Calculated properties

* double perovskite strontium copper tellurate: DFT (PBE) largest atomic moment 0.60 μB, magnetisation 0.09 T, lead of parallel spins over the best other order 5 meV per magnetic atom [experiment: ordered moment = 0.69 μB (for Cu, at 1.5 K, by neutron diffraction)]
* Cs₂CrTiCl₆ (space group C2, #5): r2SCAN+U largest atomic moment 3.42 μB, magnetisation 0.00 T, lead of parallel spins over the best other order -78 meV per magnetic atom
* Ag2FeO3 (space group C2/m): PBE+U largest atomic moment 3.89 μB, magnetisation 0.00 T, size of the spin polarisation at Fermi level 0.0 %, lead of parallel spins over the best other order -25 meV per magnetic atom
* Na₂RuNbO₆ (space group C2/m, #12): r2SCAN meta-GGA largest atomic moment 1.42 μB, magnetisation 0.00 T, size of the spin polarisation at Fermi level 0.0 %, lead of parallel spins over the best other order -143.6 meV per magnetic atom
* Li₂FeO₃ (space group C2, #5): r2SCAN+U largest atomic moment 3.95 μB, magnetisation 0.00 T, lead of parallel spins over the best other order -7 meV per magnetic atom
* KMnHO (space group I2₁2₁2₁, #24): r2SCAN+rVV10 largest atomic moment 3.48 μB, magnetisation 0.00 T, lead of parallel spins over the best other order -217 meV per magnetic atom
* Zr₃Fe₂H₉ (space group P2/m, #10): r2SCAN meta-GGA largest atomic moment 1.34 μB, magnetisation 0.00 T, size of the spin polarisation at Fermi level 0.0 %, lead of parallel spins over the best other order -22 meV per magnetic atom
* Fe₂GeSe₅ (space group C2, #5): BEEF-vdW largest atomic moment 3.12 μB, magnetisation 0.00 T, lead of parallel spins over the best other order -415 meV per magnetic atom
* Cs₂CuFeCl₆ (space group I4/mmm, #139): r2SCAN meta-GGA largest atomic moment 3.86 μB, magnetisation 0.00 T, lead of parallel spins over the best other order -74.6 meV per magnetic atom
* L12 TaCo₃ (space group Pm-3m, #221): r2SCAN meta-GGA largest atomic moment 0.84 μB, magnetisation 0.45 T, size of the spin polarisation at Fermi level 92 %, lead of parallel spins over the best other order 24.6 meV per magnetic atom
* KNiCoSe₂ (space group C222, #21): r2SCAN+rVV10 largest atomic moment 2.11 μB, magnetisation 0.00 T, size of the spin polarisation at Fermi level 0.0 %, lead of parallel spins over the best other order -19 meV per magnetic atom
* Li3Fe2O5 (space group C2/m): r2SCAN+U (remark: the magnetic order is undecided) largest atomic moment 3.70 μB, magnetisation 1.21 T, size of the spin polarisation at Fermi level 100 %, lead of parallel spins over the best other order 3 meV per magnetic atom
* VOF₂ (vanadium oxydifluoride) (space group P3₁21, #152): DFT (PBE) largest atomic moment 0.76 μB, magnetisation 0.00 T, lead of parallel spins over the best other order -19 meV per magnetic atom
* Ag₃F₈ (space group C2/m, #12): r2SCAN meta-GGA (remark: the magnetic order is undecided) largest atomic moment 0.44 μB, magnetisation 0.00 T, lead of parallel spins over the best other order -6 meV per magnetic atom
* KNaFeO₃ (space group C2/c, #15): r2SCAN+U largest atomic moment 3.10 μB, magnetisation 0.00 T, lead of parallel spins over the best other order -49 meV per magnetic atom
* LaScSi (space group I4/mmm, #139): r2SCAN meta-GGA largest atomic moment 0.25 μB, size of the spin polarisation at Fermi level 60 %
* AgZnMo₂F₁₆ (space group I4/m, #87): r2SCAN+U largest atomic moment 0.46 μB, magnetisation 0.03 T, size of the spin polarisation at Fermi level 100 %, lead of parallel spins over the best other order 24 meV per magnetic atom
* Y₃Co₄ (space group Cmcm, #63): DFT (PBE) largest atomic moment 1.49 μB, magnetisation 0.00 T, size of the spin polarisation at Fermi level 0.0 %, lead of parallel spins over the best other order -2 meV per magnetic atom
* Ba₂CuO₂Cl₂ (space group I4/mmm, #139): r2SCAN+rVV10 largest atomic moment 0.50 μB, magnetisation 0.00 T
* PbNi₃O₆ (space group P-1, #2): r2SCAN+U largest atomic moment 1.88 μB, magnetisation 0.00 T, lead of parallel spins over the best other order -91 meV per magnetic atom
* KMn₃O₆ (space group P2₁/m, #11): r2SCAN meta-GGA (remark: the magnetic order is undecided) largest atomic moment 3.22 μB, magnetisation 0.32 T, lead of parallel spins over the best other order -5 meV per magnetic atom
* YNp₂CN₂ (space group P4/nmm, #129): r2SCAN meta-GGA (remark: the magnetic order is undecided) largest atomic moment 2.91 μB
* GaOsO₄ (space group P-42₁m, #113): r2SCAN meta-GGA largest atomic moment 1.18 μB, magnetisation 0.00 T, lead of parallel spins over the best other order -159.4 meV per magnetic atom
* Cr₂PtZn (space group P4/mmm, #123): DFT (PBE) largest atomic moment 2.78 μB, magnetisation 0.00 T, size of the spin polarisation at Fermi level 0.0 %, lead of parallel spins over the best other order -449 meV per magnetic atom
* MnTcF6 (space group R-3): r2SCAN+U largest atomic moment 4.25 μB, magnetisation 0.21 T, lead of parallel spins over the best other order -34.1 meV per magnetic atom
* Rb₂NaCoCl₆ (space group Immm, #71): r2SCAN+U largest atomic moment 2.99 μB, magnetisation 0.00 T, lead of parallel spins over the best other order -10 meV per magnetic atom
* MnSiTe3 (space group R-3): r2SCAN+rVV10 largest atomic moment 4.16 μB, magnetisation 0.33 T, size of the spin polarisation at Fermi level 100 %, lead of parallel spins over the best other order 51 meV per magnetic atom
* EuIr₄Al (space group Cmmm, #65): r2SCAN meta-GGA largest atomic moment 6.56 μB, magnetisation 0.61 T, size of the spin polarisation at Fermi level 18 %, lead of parallel spins over the best other order 32 meV per magnetic atom
* LiOsO₃ (lithium osmate) (space group Im-3, #204): r2SCAN meta-GGA largest atomic moment 1.07 μB, magnetisation 0.00 T, lead of parallel spins over the best other order -168 meV per magnetic atom
* delafossite silver ferrite (space group R-3m, #166): r2SCAN meta-GGA largest atomic moment 3.88 μB, magnetisation 0.00 T, lead of parallel spins over the best other order -40 meV per magnetic atom
* Li₂Fe₃SbO₈ (space group Cm, #8): HSE06 hybrid DFT largest atomic moment 3.92 μB, magnetisation 0.39 T, lead of parallel spins over the best other order -90 meV per magnetic atom
* Co₂MnO₅ (space group C2/c, #15): DFT (PBE) largest atomic moment 2.27 μB, magnetisation 0.00 T, size of the spin polarisation at Fermi level 0.0 %, lead of parallel spins over the best other order -15 meV per magnetic atom